Calculated properties

r2SCAN run on Ge2 Lu2 O7 (space group C2/m) finished: V/N = 13.6 Å3/atom; vs experiment: Ge2 Lu2 O7 (P41212): volume 12.57 Å³/atom (diffraction)
GFN1-xTB (tight binding) run on Al3 As4 Ga1 In2 P2 (space group Cm), under an applied pressure of 4 GPa finished: V/N = 21.8 Å3/atom
SCAN+rVV10 run on Al1 As1 Se1 Si1 (space group P3m1) finished: V/N = 24.0 Å3/atom
HSE06 run on Ga4Se3S2 (space group C2/m) finished: V/N = 20.4 Å3/atom
HISS run on Pd10ZnHg (space group C2/m) finished: V/N = 15.2 Å3/atom
PBEsol run on As7 B4 Ga3 (space group R3m) finished: V/N = 17.2 Å3/atom
HSE06 run on D03 Fe3Ga (space group Fm-3m) finished: V/N = 12.9 Å3/atom; vs experiment: Fe3Ga (Pm-3m): volume 12.45 Å³/atom (diffraction)
OFR2 run on C2 Mo1 V2 (space group R3̄m) finished: V/N = 10.7 Å3/atom
r2SCAN run on Cr3Si-type Mo₃Si finished: V/N = 14.6 Å3/atom; vs experiment: volume 14.58 Å³/atom (diffraction)
sX-LDA run on ordered TeOI₃.₅Br₀.₅ (space group P1) finished: V/N = 35.2 Å3/atom
r2SCAN-L run on ordered Ga₀.₂₅Al₀.₇₅P₀.₇₅Sb₀.₂₅ (space group Cm), ε_[010] = -1%, uniaxial finished: V/N = 22.2 Å3/atom
r2SCAN run on Ir1 Pt10 Rh1 (space group I4/mmm), under an applied pressure of 4.5 GPa finished: V/N = 14.8 Å3/atom
r2SCAN+SOC run on Ag1 Ca2 Rh2 (space group Immm) finished: V/N = 21.0 Å3/atom
r2SCAN+rVV10 run on ordered La₂Si₁.₅Ge₀.₅O₇ (space group Pm) finished: V/N = 14.9 Å3/atom
HSE06 run on cubic CdO2 (space group Pa-3), -1.2% biaxial strain in the (110) plane finished: V/N = 12.4 Å3/atom
r2SCAN run on O3 Sn2 (space group P2₁/c), (001) in-plane biaxial strain of -0.75% finished: V/N = 13.9 Å3/atom
SevenNet-0 (machine-learned potential) run on ordered Mg₀.₅Zn₀.₅BeS₂ (space group P4̄2m), (001) in-plane biaxial strain of -1% finished: V/N = 17.7 Å3/atom
PBEsol run on Ca2HgO3 (space group R-3m) finished: V/N = 15.6 Å3/atom
r2SCAN run on Ag1 Al1 Se2 (space group R3̄m) finished: V/N = 23.1 Å3/atom; vs experiment: Ag1 Al1 Se2 (I-42d): volume 23.83 Å³/atom (diffraction)
r2SCAN+D4 run on BiPO4 (space group Cmcm), at 8 GPa finished: V/N = 12.3 Å3/atom; vs experiment: BiPO4 (P21/m) at ambient pressure: volume 13.44 Å³/atom (diffraction)
HSE06 run on Rh1 Sn2 (space group I4/mcm), (001) in-plane biaxial strain of -1% finished: V/N = 19.2 Å3/atom; vs experiment: unstrained Rh1 Sn2 (I4/mcm): volume 19.25 Å³/atom (diffraction)
HSE06 run on Ge1 Ti2 Zn1 (space group P4/mmm) finished: V/N = 15.2 Å3/atom
LDA run on Ag2 Cd1 Se4 Sn1 (space group Pm) finished: V/N = 26.6 Å3/atom
rVV10 run on ordered Cd₀.₂₅Hg₀.₇₅O (space group Pm), (010) in-plane biaxial strain of -1% finished: V/N = 16.1 Å3/atom
vdW-DF3-opt1 run on Re1 S3 Se1 Sn1 (space group P3m1) finished: V/N = 20.4 Å3/atom
PBEsol run on Al1 Bi1 Ca2 O6 (space group R3) finished: V/N = 12.7 Å3/atom
SevenNet-l3i5 (machine-learned potential) run on La2GaGe (space group Fm-3m) finished: V/N = 26.6 Å3/atom
PBEsol run on Nb8 Sn1 (space group Fmmm) finished: V/N = 17.9 Å3/atom
r2SCAN run on ordered Ge₀.₂₅Si₀.₇₅ (space group R3m) finished: V/N = 20.7 Å3/atom
HSE06 run on Zn3CdS4 (space group Pm-3m) finished: V/N = 17.5 Å3/atom
PBEsol run on ordered Mg₀.₅Zn₀.₅SiAs₂ (space group Pc) finished: V/N = 22.4 Å3/atom
rigid-ion Morse (force field) run on Co1 Ni1 O2 (space group R3̄m), (0001) in-plane biaxial strain of +3.6% finished: V/N = 14.1 Å3/atom